BaGd2NiO5 [Immm, #71] was studied in r2SCAN, where its largest atomic moment equals 6.86 μB, its magnetisation equals 0.00 T and its lead of parallel spins over the best other order equals -32 meV per magnetic atom.
Within r2SCAN+rVV10, the (100) surface of Na2Pb3Br8 [C2/m] is found to have a surface energy of 0.12 J/m².
Se on Cd's site in Cd2Si(P2O7)2 [C2/c] was studied in the study of a defect in HSE06 (with r2SCAN's lattice and size correction), where its defect's donor level by HSE06, below the conduction-band bottom equals 3.76 eV, its defect's acceptor level by HSE06, above the valence-band top equals 4.08 eV and its defect's deepest level by HSE06, from the nearer band edge equals 2.48 eV.
Ge2V2O7 [C2/c, #15] was studied in r2SCAN+U, where its magnetic moment equals 0.00 μB per atom.
Measurements on ScAl2 (Fd-3m) find a density of 3.017 g/cm³ (X-ray density). C15 ScAl2 [Fd-3m, #227] was studied in r2SCAN, where its density equals 3.05 g/cm³, its energy above competing phases equals -51 meV/atom, its cohesive energy equals 4.27 eV/atom and its states at Fermi level equals 0.57 per eV per atom.
Mg3SeS2 [P-3m1, #164] was studied in r2SCAN, where its volume equals 18.6 Å³ per atom.
Lu4SiS3 [I4/mmm, #139] was studied in PBEsol, where its shear modulus equals 64 GPa and its Young's modulus equals 158 GPa.
Within r2SCAN, the (010) face of beta-TiCu4 is found to have a work function of 4.65 eV.
Within r2SCAN, HfTiO4 [P-1, #2] is found to have a shear modulus of 75 GPa and a Young's modulus of 199 GPa.
Within RPBE, the (021) surface of YZr3N4 [Cmmm] is found to have an adsorption energy of whole H2O in RPBE of -0.44 eV.
The (0001) face of Cu7Si [P-6m2, #187] was studied in r2SCAN, where its surface energy equals 1.45 J/m².
SrAu3Si2 [Cmcm, #63] was studied in r2SCAN+rVV10, where its density equals 10.57 g/cm³, its energy above competing phases equals 16 meV/atom, its cohesive energy equals 4.31 eV/atom and its states at Fermi level equals 0.25 per eV per atom.
Within PBEsol, the (01-12) surface of CoNiSi4 [R-3m] (no spin) is found to have a work function of 4.88 eV.
When RbI (Fm-3m) is measured, the optical gap is 5.7 eV (lowest absorption peak) and the band gap is 6.1 eV (rocksalt). Within HSE06, rock-salt RbI is found to have a theoretical least direct gap of 4.84 eV and a theoretical band gap with spin-orbit coupling of 4.50 eV.
Within r2SCAN, MgZn2Te3 [Cc, #9] is found to have an energy of the cheapest swap of two unlike atoms of 0.00 eV.
The (110) face of Mn3Sn [Pm-3m, #221] was studied in r2SCAN, where its surface energy equals 1.22 J/m².
The (010) surface of SrBiO3 [P21/c] was studied in r2SCAN (remark: about 0.4 eV less on a face of like energy), where its semilocal electron affinity equals 4.16 eV and its semilocal ionisation energy equals 4.88 eV.
The (0001) face of MgTi2O4 [R3m, #160] was studied in r2SCAN, where its surface energy equals 1.50 J/m².
Within r2SCAN, Ca2CuZn2P3 [P63/mmc, #194] is found to have a density of 4.07 g/cm³, an energy above competing phases of -1 meV/atom and a cohesive energy of 3.55 eV/atom.
Within r2SCAN+U, maricite-type AgMnVO4 is found to have a bulk modulus of 104 GPa.
ScNiSi3 [Cmmm] was studied in r2SCAN+rVV10, where its magnetic moment equals 0.00 μB per atom.
Within HSE06, BeCdSi2Sb4 [I-4] is found to have a volume of 27.2 Å³ per atom.
Within r2SCAN, a neutral N vacancy in HfTi4N4 [I4/m, #87] is found to have an energy of a vacancy of the most electronegative element of 3.46 eV and a change of the net moment by a vacancy of 0.00 μB.
Within LDA, BiSb2Te3 [P-3m1, #164] is found to have a density of 7.41 g/cm³, an energy above competing phases of 3 meV/atom and a states at Fermi level of 0.02 per eV per atom.